SevenNet-l3i5 (machine-learned potential) predicts that Al2Ta3Ti3C4 (P3m1) has a formation energy per atom of -0.75 eV/atom.
r2SCAN meta-GGA predicts that ordered Zn0.75Cd0.25S0.5Se0.25Te0.25 (Cm) ((001)-plane biaxial strain: +1.5%) has a distance from Te to its farthest first-shell neighbor of 2.739 angstrom and a lattice strain perpendicular to the (001) planes of -1.295 %.
DFT (PBE) gives ordered Ge0.5Si0.5O2 (I-4) (remark: doubtful) a hole eff. mass (directional harmonic avg.) of 5.740 mₑ.
DFT (PBEsol) predicts that CrMoC2 (P63/mmc) ((0001)-plane biaxial strain: -3%) has an atomic volume of 8.8 Å³ per atom.
DFT (PBE) gives fcc Pd a D(E) averaged from about 0.2 eV below to about 0.2 eV above EF of 2.259 states/eV per atom, an avg. Fermi velocity vF of 2.783 10⁵ m/s, a G_VRH of 45.51 GPa, a Hill-averaged Young's modulus of 125.5 GPa, an elastic stiffness coefficient c11 of 206.2 GPa and an elastic stiffness coefficient c12 of 154.7 GPa. As measured, it has a shear modulus of 44 GPa (fcc), a Young's modulus of 112 GPa (in tension), a C11 of 227.1 GPa (single crystal, 300 K) and a C12 of 176 GPa (fcc, 298 K).
PBE+D3(BJ) predicts that WNbS3Te (P3m1) ((0001)-plane biaxial strain: -1%) (remark: doubtful) has an E(ε) − E(0) of 0.963 meV atom⁻¹.
HSE06@PBE predicts that WMoSe4 (P-6m2) (+2% biaxial strain in the (0001) plane, other dimensions held) (remark: doubtful: the k-points may have missed a band edge, or a crossing of bands) has a calculated bandgap energy of 1.31 eV. Measurements on Mo0.5W0.5Se2 (monolayer, P63/mmc) find an optical gap of 1.65 eV (monolayer, 12 K, photoluminescence).
MEAM (force field) gives Ti4C3 (R3m) (-2% uniaxial strain along [0001]) (remark: doubtful: it relaxed to a cell whose proportions differ from the given one's by over 8%) an atomic volume of 11.9 Å³ per atom.
r2SCAN meta-GGA gives ordered Ge0.375Si0.625 (Cmm2) (remark: without LO-TO splitting) a top zone-centre optical mode of 491 cm-1.
SevenNet-0 (machine-learned potential) predicts that AlInSe3 (P63/mmc) has a lowest optical-branch frequency at the BZ center (negative for an imaginary mode) of 28.82 cm-1.
SevenNet-l3i5 (machine-learned potential) gives AgNO3 (R3m) an atomic volume of 13.4 Å³ per atom. As measured, AgNO3 (Pbca) has a volume of 12.97 Å³/atom (diffraction).
DFT (PBEsol) predicts that Mn2ZrTiO6 (R3) (+1.5% uniaxial strain along [1-100], other dimensions held) has a maximum site-projected spin moment of 3.989 Bohr magnetons, an E(ε) − E(0) of 2.079 meV atom⁻¹ and an applied uniaxial stress (σ > 0 for tension) of 4.064 GPa.